Calculations on theta-TaN [P6̄m2] with optB88-vdW yield a density of states within about 0.2 eV of the Fermi energy of 0.035 states/eV per atom.
Calculations on La2AgCuSb4 [P-4m2] with LAK yield a density of states within about 0.2 eV of the Fermi energy of 0.253 states/eV per atom.
Calculations on NbTi₂O₆ [P3̄m1] with PBE+U yield a density of states within about 0.2 eV of the Fermi energy of 0.540 states/eV per atom, a spin polarisation near the Fermi level of 99.00 % and a largest local magnetic moment (spin contribution) of 0.430 Bohr magnetons.
Calculations on ZrVN₂ [P6̄m2] with AM05 yield a density of states within about 0.2 eV of the Fermi energy of 0.486 states/eV per atom.
Calculations on YNbCoPd [Amm2] (at 6 gigapascals) with PBEsol yield a density of states within about 0.2 eV of the Fermi energy of 0.730 states/eV per atom and an avg. Fermi velocity v_F of 3.211 10⁵ m/s.
Calculations on Ba₂N [R3̄m] with PBE yield a density of states within about 0.2 eV of the Fermi energy of 0.616 states/eV per atom and an avg. Fermi velocity v_F of 2.871 10⁵ m/s.
Calculations on simple cubic As with PBEsol yield a density of states within about 0.2 eV of the Fermi energy of 0.405 states/eV per atom.
Calculations on TaNbC2 [Pmm2] (on the lattice of TaNbN2) with LAK yield a density of states within about 0.2 eV of the Fermi energy of 0.707 states/eV per atom.
Calculations on NiPdSn₈ [C222] with RPBE (remark: doubtful: the k-mesh, or the interpolation on it, may be too coarse) yield a density of states within about 0.2 eV of the Fermi energy of 0.344 states/eV per atom.
Calculations on TaNbCN [P3m1] ([0001] axis strained uniaxially by -2.4%) with PW91 yield a density of states within about 0.2 eV of the Fermi energy of 0.488 states/eV per atom and an avg. Fermi velocity v_F of 3.857 10⁵ m/s.
With rev-vdW-DF2, we obtain for WMoN2 [P3m1] (+1.8% shear strain between [11-20] and [1-100]) a density of states within about 0.2 eV of the Fermi energy of 0.351 states/eV per atom.
With PBE, we obtain for Cu3In [Pm-3m] a density of states within about 0.2 eV of the Fermi energy of 0.295 states/eV per atom, an avg. Fermi velocity v_F of 11.56 10⁵ m/s, a modulus of rigidity (Hill average) of 35.18 GPa, a Young's modulus (Voigt–Reuss–Hill average) of 95.34 GPa, a c11 of 131.4 GPa and a c12 of 98.63 GPa.
Calculations on Pb₃C₂Ge [P3m1] with r2SCAN (remark: doubtful: the k-mesh, or the interpolation on it, may be too coarse) yield a density of states within about 0.2 eV of the Fermi energy of 0.206 states/eV per atom.
Calculations on tetragonal MoB (biaxial ε_∥ = -3.6%, (110) plane) with LDA yield a density of states within about 0.2 eV of the Fermi energy of 0.303 states/eV per atom, a strain-induced change in total energy of 67.75 meV/atom and an average in-plane stress (tensile positive) of -31.88 GPa.
Calculations on rock-salt ZrC [Fm-3m] with PBEsol yield a density of states within about 0.2 eV of the Fermi energy of 0.154 states/eV per atom, an avg. Fermi velocity v_F of 5.583 10⁵ m/s, a modulus of rigidity (Hill average) of 171.0 GPa, a Young's modulus (Voigt–Reuss–Hill average) of 413.5 GPa, a c11 of 499.2 GPa and a c12 of 105.2 GPa. As measured, ZrC (Fm-3m) has a shear modulus of 162 GPa, a Young's modulus of 407 GPa (cubic, 293 K, polycrystal average from single-crystal data), a C11 of 472 GPa (single crystal, 298 K, carbon-deficient, ZrC0.89 to ZrC0.94) and a C12 of 98.7 GPa (rock salt, single crystal).
With PBEsol, we obtain for a 2D form of Au₂Te₂Se (using the Bi₂Te₂Se cell parameters) (remark: doubtful) a density of states within about 0.2 eV of the Fermi energy of 0.608 states/eV per atom.
Calculations on Ga₂AsBi [P4̄m2] with PBEsol+D3(BJ) yield a density of states within about 0.2 eV of the Fermi energy of 0.416 states/eV per atom.
Calculations on Co₂Pd [P3̄m1] (biaxial ε_∥ = -1%, (0001) plane) with PBEsol yield a density of states within about 0.2 eV of the Fermi energy of 0.825 states/eV per atom, an avg. Fermi velocity v_F of 3.924 10⁵ m/s, a spin polarisation near the Fermi level of -57.50 %, a largest local magnetic moment (spin contribution) of 1.738 Bohr magnetons, a strain-induced change in total energy of 3.540 meV/atom and an average in-plane stress (tensile positive) of -4.763 GPa.
With PBEsol, we obtain for MnGe3SSe3 [Pm] (remark: doubtful) a density of states within about 0.2 eV of the Fermi energy of 0.016 states/eV per atom.
Calculations on ZrMoCl₄ [P2/m] with LDA yield a density of states within about 0.2 eV of the Fermi energy of 0.331 states/eV per atom.
Calculations on YbSi [Cmcm] ([100] axis strained uniaxially by +1.6%) with r2SCAN (remark: doubtful: two programs disagree under PBEsol) yield a density of states within about 0.2 eV of the Fermi energy of 0.307 states/eV per atom, an avg. Fermi velocity v_F of 3.669 10⁵ m/s and a strain-induced change in total energy of 1.548 meV/atom.
Calculations on TiCu [P4/nmm] (-1.5% biaxial strain in the (001) plane) with WC yield a density of states within about 0.2 eV of the Fermi energy of 0.575 states/eV per atom and an avg. Fermi velocity v_F of 4.105 10⁵ m/s.
With AM05, we obtain for AgCuSn₈ [C222] a density of states within about 0.2 eV of the Fermi energy of 0.418 states/eV per atom.
With WC, we obtain for TiSi [Cmmm] (biaxial ε_∥ = +2.4%, (100) plane) a density of states within about 0.2 eV of the Fermi energy of 0.583 states/eV per atom.
Calculations on ZrTaSi2 [Pmmm] (at 16 GPa) with PBE yield a density of states within about 0.2 eV of the Fermi energy of 0.520 states/eV per atom.
With LDA, we obtain for hcp Cu [P63/mmc] a density of states within about 0.2 eV of the Fermi energy of 0.311 states/eV per atom and an avg. Fermi velocity v_F of 10.17 10⁵ m/s.
Calculations on fcc Co with PBE yield a density of states within about 0.2 eV of the Fermi energy of 1.163 states/eV per atom, an avg. Fermi velocity v_F of 3.775 10⁵ m/s, a spin polarisation near the Fermi level of -73.83 %, a modulus of rigidity (Hill average) of 103.0 GPa, a Young's modulus (Voigt–Reuss–Hill average) of 264.7 GPa and a c11 of 289.2 GPa. When it is measured, the Young's modulus is 199.7 GPa (β (fcc), 298 K) and the C11 is 225 GPa (298 K). When Co (P63/mmc) is measured, the shear modulus is 76.532 GPa.
Calculations on Sr₂HfTaO₆ [C2/m] with PBEsol yield a density of states within about 0.2 eV of the Fermi energy of 0.212 states/eV per atom.
With r2SCAN, we obtain for RbLaIrO₄ [I4mm] (biaxial ε_∥ = +2%, (100) plane) a density of states within about 0.2 eV of the Fermi energy of 0.365 states/eV per atom.
Calculations on KYCu₂O₄ [Amm2] with TPSS yield a density of states within about 0.2 eV of the Fermi energy of 0.255 states/eV per atom and a spin polarisation near the Fermi level of 23.16 %.
With PBE, we obtain for Pd [Fm-3m] a density of states within about 0.2 eV of the Fermi energy of 2.231 states/eV per atom, an avg. Fermi velocity v_F of 2.781 10⁵ m/s, a modulus of rigidity (Hill average) of 43.60 GPa, a Young's modulus (Voigt–Reuss–Hill average) of 120.4 GPa, a c11 of 201.6 GPa and a c12 of 152.2 GPa. As measured, it has a shear modulus of 46 GPa, a Young's modulus of 121 GPa (isotropic mean value), a C11 of 234.1 GPa (0 K, adiabatic) and a C12 of 177.1 GPa (single crystal, 293 K, ultrasonic).
With r2SCAN, we obtain for ordered Ge₀.₂₅Si₀.₇₅C [Pmm2] (at 2 gigapascals) a density of states within about 0.2 eV of the Fermi energy of 0.172 states/eV per atom.